Calculated properties

Co3Ni2Si10 (C2/m), +2.4% biaxial strain in the (001) plane | r²SCAN | volume per atom: 13 Å³/atom
TiZr2O6 (Immm), at 6 GPa | GGA-PBE | minimum optical phonon frequency ω_min at the Γ point (imaginary modes negative): -193.5 1/cm
Ni3Sn3Sb (Cm), +1.5% biaxial strain in the (100) plane, other dimensions held | GGA-PBE | density of electronic states g(E) within roughly 0.2 eV on either side of the Fermi level: 0.483 states/eV per atom | strain energy per atom: 5.511 meV per atom | average in-plane stress (tensile positive): 3.138 GPa
FePdNi2 (R3m), -1% uniaxial strain along [0001] | GGA-PBEsol | density of electronic states g(E) within roughly 0.2 eV on either side of the Fermi level: 1.208 states/eV per atom | average band velocity magnitude at E_F: 2.628 10⁵ m/s | spin polarization ratio near the Fermi energy: -67.69 % | highest spin moment of any atom: 2.686 μ_B | strain energy per atom: 1.290 meV per atom | tension-positive uniaxial stress: -3.202 GPa
CrN (I4/mmm) | TPSS (remark: doubtful) | density of electronic states g(E) within roughly 0.4 eV on either side of the Fermi level: 0.264 states/eV per atom
ordered Sn0.125Si0.875C (Pm) | r²SCAN | computed band gap: 1.8 eV
Ni2Fe3 (Immm) | MEAM (force field) | volume per atom: 12 Å³/atom
Sr2RuSnO6 (C2/m), +2% uniaxial strain along [001] | GGA-PBE | unit-cell edge length a: 9.872 Å | unit cell dimension b: 5.642 Å | c-axis length: 5.887 Å | ρ: 6.137 g/cm^3 | mean distance to the closest neighbouring atom: 2.129 Å | shortest bond length from Sn to its first coordination sphere: 2.078 Å
CsCl-type CsH (Pm-3m) | PBE0 | computed min. direct gap: 4.325 eV; vs experimental value: CsH (Fm-3m): band gap = 4.4 eV (at zero pressure)
BiSbTe3, 2D slab | GGA-PBE | electron affinity (EA): 4.3 eV
cubic SrSnO3 (Pm-3m) | MACE-MPA-0 (machine-learned potential) | volume per atom: 14 Å³/atom; vs experimental value: SrSnO3 (Pnma): volume = 13.13 Å³/atom (diffraction)
ordered Ge0.5Si0.5O2 (Cmmm), at 3 GPa | HSE06@PBE | computed band gap: 5.3 eV
Ca4SbBiO (I4mm) | DFT-LDA | formation energy from the elements: -1.7 eV atom⁻¹
PdAuAg6 (P4/mmm) | rVV10 | density of electronic states g(E) within roughly 0.2 eV on either side of the Fermi level: 0.232 states/eV per atom
NiRhCo2 (R-3m) | GGA-PBE | computed band gap: 0.0 eV
Hf2Mo2C3 (R3m), +2% biaxial strain in the (11-20) plane | GGA-PBE | unit-cell edge length a: 3.255 Å | c-axis length: 30.52 Å | ρ: 10.59 g/cm^3 | mean distance to the closest neighbouring atom: 2.177 Å | shortest bond length from C to its first coordination sphere: 2.045 Å | first-shell C bond distance (max.): 2.389 Å